Crystal	Space group	System	experimental value	Method	Remark	Result
ordered Nb0.5Ta0.5N	P-6m2	lattice fixed to that of NbVN2	-	DFT-r2SCAN	-	mean distance to the nearest neighbour 2.149 Å; mean distance from the Ta site to its 6 nearest neighbours 2.148 Å
rhombohedral BiFeO3	R3c	+1.5% biaxial strain in the (0001) plane	-	DFT-PBEsol	doubtful	electron effective mass 4.14 m_e
SiO2	Fd-3m	-	a = 7.12 Å (high cristobalite, high-temperature form), density 2.2 g/cm³ (β-cristobalite (high), high-temperature phase)	DFT-PBEsol	-	lattice constant a 7.435 Å; density 1.942 g/cm³; mean distance to the nearest neighbour 1.610 Å
ZrHf2GeO8	P2	-	-	SCAN	doubtful	hole mass (harmonic mean over directions) 4.013 m_e
ordered Ga0.5Al0.5As0.5Sb0.5	P3m1	1 GPa	-	DFT-PBEsol	-	volume 25.3 Å³/atom
Fe4DyLu	F-43m	+2.4% biaxial strain parallel to (001), zero out-of-plane strain	-	SCAN	-	density of states within about 0.2 eV of the Fermi level 0.999 states/eV per atom; spin polarisation near the Fermi level -39.27 %; largest spin moment on one atom 5.440 μB
Al3NP2	P3m1	-	-	revPBE	-	elastic constant C44 44.75 GPa; Poisson's ratio (Hill average) 0.274; Vickers hardness (empirical estimate) 7.409 GPa; longitudinal speed of sound in a polycrystal 7.972 km/s; transverse speed of sound in a polycrystal 4.446 km/s; elastic Debye temperature 567.7 K
VMnRb2F8	P2/c	-	-	DFT-r2SCAN	-	magnetic moment 0.50 μB/atom
ordered CdIn0.5Al1.5O4	Cm	-	-	DFT-PBEsol	-	volume 11.4 Å³/atom
stannite Cu2ZnGeSe4	I-42m	+2% biaxial strain in the (001) plane	unstrained Cu2ZnGeSe4 (I-42m): volume 21.73 Å³/atom (diffraction)	DFT-PBEsol	-	volume 21.8 Å³/atom
InP	P-6m2	-	InP (zincblende, F-43m): density 4810 kg/m³, or 4.81 g/cm³ (298 K)	DFT-PBE	-	density 5.483 g/cm³; mean distance to the nearest neighbour 2.811 Å; lattice constant a 3.849 Å; lattice constant c 3.442 Å; shortest distance from In to another atom 2.811 Å
ordered Hf0.25Zr0.75O2	P2	-	-	GW (G0W0 from PBEsol)	-	calculated smallest direct gap 6.100 eV
InScO3	C2/m	-	-	vdW-DF-cx	-	formation energy -2.67 eV/atom
rutile WO2	P4_2/mnm	-	WO2 (P21/c): formation enthalpy -570 kJ/mol (298 K)	DFT-PBE	-	formation energy -1.83 eV/atom
Hf3N2	R3m	+0.8% equibiaxial strain in (10-10)	-	CHGNet 0.3.0 (machine-learned potential)	-	volume 14.2 Å³/atom
MgCaNH	I-4m2	-	-	DFT-r2SCAN	-	electron effective mass 0.45 m_e